How well do first-principles methods describe marcasite LiO2?

Volume: calculated: PBE 8.908 Å³/atom; r2SCAN 8.95 Å³/atom; HSE06 9.39 Å³/atom; r2SCANh 9.03 Å³/atom; PET-OMat-S (machine-learned potential) 9.15 Å³/atom; r2SCAN+rVV10 8.76 Å³/atom | experiment: 9.61 Å³/atom (diffraction)